Calculations on NaCl-type caesium iodide with r2SCAN yield a volume of 59.2 Å3/atom. Experimentally, CsI (Pm-3m) has a volume of 47.62 Å³/atom (diffraction).
Calculations on ordered Sn0.125Ge0.875Te (Cm, monoclinic) with optB88-vdW yield a volume of 30.3 Å3/atom.
Calculations on Ba2TiTaO6 (P4/mmm, tetragonal) with MACE-MPA-0 (machine-learned potential) yield a volume of 13.8 Å3/atom.
With PBEsol, we obtain for AgAlSSe (R3m) (+3% biaxial strain in the (0001) plane) a volume of 23.7 Å3/atom.
Calculations on TaN (tantalum(III) nitride) (P63/mmc, hexagonal) with PBE yield a volume of 10.8 Å3/atom. As measured, it has a volume of 9.89 Å³/atom (diffraction).
Calculations on simple cubic elemental bismuth with r2SCAN yield a volume of 34.3 Å3/atom. Experimentally, Bi (R-3m) has a volume of 34.99 Å³/atom (4 K, diffraction).
With PBEsol, we obtain for beta-quartz silicon(IV) oxide (under biaxial strain of -1.2% in the (10-10) plane) a volume of 13.7 Å3/atom. As measured, unstrained SiO2 (P6222) has a volume of 13.23 Å³/atom (diffraction).
Calculations on Fe3N4 (Fd-3m) with PBEsol yield a volume of 8.6 Å3/atom.
Calculations on Pb2ZrTiO6 (lead zirconate titanate 50/50) (P4mm, tetragonal) (under biaxial strain of -2.4% in the (100) plane) with PBEsol yield a volume of 13.0 Å3/atom.
With PBE, we obtain for NiAs-type SnCu (uniaxially strained by +0.75% along [0001]) a volume of 19.5 Å3/atom. As measured, unstrained SnCu (P63/mmc) has a volume of 19.33 Å³/atom (diffraction).
Calculations on Ru2B3 (P63/mmc) (-0.5% biaxial strain in the (0001) plane) with r2SCAN yield a volume of 9.3 Å3/atom. In experiments on unstrained Ru2B3 (P63/mmc), the volume is 9.36 Å³/atom (diffraction).
With MACE-MPA-0 (machine-learned potential), we obtain for Zr5CuPb3 (P63/mcm, hexagonal) (under biaxial strain of -1% in the (0001) plane) a volume of 22.0 Å3/atom.
Calculations on Na2Se (P63/mmc) with PBE yield a volume of 23.5 Å3/atom. Experimentally, Na2Se (Fm-3m) has a volume of 26.31 Å³/atom (diffraction).
Calculations on ordered Sc0.5In0.5N (C2/m, monoclinic) with PBE yield a volume of 12.3 Å3/atom.
With SevenNet-l3i5+D3(BJ) (machine-learned potential), we obtain for Cs2YAsSe (P-6m2, hexagonal) a volume of 44.0 Å3/atom.
Calculations on WMoS3Se (P3m1, trigonal) (under biaxial strain of -1.2% in the (0001) plane) with PET-OMat-S+D3(BJ) (machine-learned potential) yield a volume of 17.7 Å3/atom.
Calculations on ordered InP0.5As0.5 (P3m1, trigonal) with r2SCAN yield a volume of 27.1 Å3/atom.
With BLYP, we obtain for Pb2TiSnO6 (Fm-3m, cubic) (uniaxially strained by -1% along [110]) a volume of 13.8 Å3/atom.
Calculations on fluorite-type platinum dialuminide (Fm-3m, cubic) with PBEsol yield a volume of 17.3 Å3/atom. In experiments on PtAl2 (Fm-3m), the volume is 17.20 Å³/atom (diffraction).
Calculations on NbSe2Br2 (C2/m, monoclinic) (under biaxial strain of +2.4% in the (001) plane) with PBE+D3(BJ) yield a volume of 26.0 Å3/atom. When unstrained NbSe2Br2 (C2/m) is measured, the volume is 25.58 Å³/atom (293 K, diffraction).
With r2SCAN, we obtain for CO2 (carbon dioxide) (P6222, hexagonal) a volume of 8.0 Å3/atom. As measured, CO2 (Pa-3) has a volume of 14.82 Å³/atom (150 K, diffraction).
Calculations on BaS2 (barium disulfide) (I4/mmm, tetragonal) with MACE-MPA-0+D3(BJ) (machine-learned potential) (remark: doubtful: it relaxed to a cell whose proportions differ from the given one's by over 8%) yield a volume of 28.3 Å3/atom. Measurements on BaS2 (C2/c) find a volume of 29.04 Å³/atom (diffraction).
Calculations on Cd2SnZnO4 (Pm) (+2.4% biaxial strain in the (001) plane) with PBE+D3(BJ) yield a volume of 15.3 Å3/atom.
With PBE, we obtain for MgHgZn2Te4 (P-4m2, tetragonal) (uniaxially strained by -0.75% along [100]) a volume of 32.4 Å3/atom.